MACE-MPA-0 (machine-learned potential) predicts that RhSn2 (Fm-3m) has an average volume per atom of 22 A^3/atom. Measurements on RhSn2 (I4/mcm) find a volume of 19.37 Å³/atom (diffraction).

r2SCAN meta-GGA predicts that Al12IrRh3 (Imm2) has an average volume per atom of 15 A^3/atom.